Compound & Symmetry & Functional & Volume [Å³ per atom] & measured \\
\hline
SnI$_{3}$Cl & No. 4 & r²SCAN+rVV10 & 44 & - \\
ZnRh5La2B2 & P4/mbm, No. 127 & r2SCAN & 15 & - \\
PbLi2SiS4 & I-42m, No. 121 & r2SCAN & 20 & - \\
KNpTaO6 & Imma & r²SCAN+U & 17 & - \\
MnO$_{2}$ & No. 186 & r²SCAN+U+rVV10 & 10 & MnO2 (P42/mnm): volume 9.26 Å³/atom (diffraction) \\
LiPaCS & No. 166 & r2SCAN & 17 & - \\
Li$_{4}$VBr$_{6}$F & No. 8 & r²SCAN+U+rVV10 & 23 & - \\
Y$_{4}$Pt$_{3}$Sn & No. 25 & r2SCAN & 23 & - \\
Pb4Ga4GeS12 & P-421c & r2SCAN & 24 & volume 23.43 Å³/atom (293 K, diffraction) \\
Ti3Ni2Pd2Sb4 & Pm & r2SCAN & 18 & - \\
YbSb2O4Cl & P4/mmm, No. 123 & r2SCAN & 15 & - \\
RbBr$_{6}$Cl & No. 1 & r²SCAN+rVV10 & 36 & - \\